DFT results

* AgCd (Pm3̄m), (001)-plane biaxial strain: +1.5%: r2SCAN cell volume per atom 18.8 Å^3/atom [experiment: unstrained AgCd (Pm-3m): volume = 18.46 Å³/atom (diffraction)]
* ordered Li₀.₅Na₀.₅TaO₃ (Amm2): r2SCAN+rVV10 cell volume per atom 12.2 Å^3/atom
* CaMg2Ir (Cmcm), +0.5% biaxial strain in the (001) plane: r2SCAN cell volume per atom 22.2 Å^3/atom
* Ba₂SrAlO (P4/mmm): PBEsol cell volume per atom 29.7 Å^3/atom